Within r2SCAN, Cd3Zn2S5 (R3m) is found to have a V/N of 23.0 Å³ per atom.
Within r2SCAN, phenacite-type germanium nitride (biaxially strained by -3% in the (10-10) plane) is found to have a V/N of 11.9 Å³ per atom.
Within LDA, TaWMo2N4 (P-3m1) (at 6 GPa) is found to have a V/N of 9.8 Å³ per atom.
Within AM05, HgSe (P42/mnm) is found to have a V/N of 30.9 Å³ per atom. Experiment gives HgSe (F-43m) a volume of 27.98 Å³/atom (diffraction).
barium triselenide (P4/mbm) was studied in PET-OMat-S+D3(BJ) (machine-learned potential), where its V/N equals 26.8 Å³ per atom. In the lab, BaSe3 (P-421m) shows a volume of 28.15 Å³/atom (diffraction).
InGaPSb (Pmm2) (+3% uniaxial deformation along [100]) was studied in r2SCAN, where its V/N equals 27.5 Å³ per atom.
Within PET-OMat-S (machine-learned potential), Hf2CrIn (P4/mmm) (+1.6% uniaxial deformation along [100]) is found to have a V/N of 19.3 Å³ per atom.
PbTi2SnO6 (Amm2) (biaxially strained by +3.6% in the (001) plane) was studied in PBEsol, where its V/N equals 12.7 Å³ per atom.
Within r2SCAN, InAl2NAs2 (I-4m2) (biaxially strained by +1% in the (001) plane) is found to have a V/N of 19.2 Å³ per atom.
MgHg2ZnS4 (R3m) was studied in PBEsol, where its V/N equals 23.0 Å³ per atom.
hafnium molybdate (P-3m1) (biaxially strained by -1.2% in the (0001) plane) was studied in vdW-DF2, where its V/N equals 17.2 Å³ per atom.
Within r2SCAN, Hg3Se2Te (P3m1) is found to have a V/N of 31.5 Å³ per atom.